We ran r²SCAN+rVV10 on PtSn3O8 (space group Pmn21) and found that its mass that the first step gives off as O2 is 1.6 %. We ran r2SCAN on the (10-14) surface of Ba3O4Zn (space group R-3c, No. 167) and found that its surface energy is 0.66 J/m2. We ran r2SCAN on the (1-10) surface of Bi6O12Ru (space group P-1, No. 2) and found that its ionization potential is 4.53 eV. We ran r2SCAN on FO4Y3 (space group C2/m, No. 12) and found that its magnetic moment is 0.00 μB/atom. We ran r2SCAN on Nb2Si (space group I4/mcm, No. 140) and found that its shear modulus is 107 GPa and its Young's modulus is 273 GPa. When PdRe3Ta4 (space group P4/mmm, No. 123) is calculated with the RPA on formation and cohesion (on r²SCAN's orbitals), the formation energy by the RPA is -0.34 eV per atom and the cohesive energy by the RPA is 7.77 eV per atom. When the (101) surface of ZrP2 (space group I4/mcm) is calculated with r2SCAN, the surface energy is 1.48 J/m2. When Ge2O6V (space group P42/mnm, No. 136) is calculated with r²SCAN+U, the overpotential of oxygen evolution is 0.84 V, the free energy of the step from OH to O is 1.20 eV and the free energy of adsorbed OH is 0.25 eV. When Ga15TiSn7IrO40 (space group P1) is calculated with r²SCANh, the computed band gap with spin-orbit coupling is 1.48 eV and the energy above competing phases is 94 meV/atom. Experimentally, N2SiSr (P21/c) has a band gap of 4.2 eV (powder, diffuse reflectance). When N2SiSr (space group I-42d, No. 122) is calculated with HSE06, the computed band gap is 4.64 eV. When Hf2O6Ti (space group Pbca, No. 61) is calculated with HSE06, the computed band gap is 4.30 eV. We ran LDA on C18Nb13Yb6 (space group R-3, No. 148) and found that its formation energy is -0.55 eV/atom.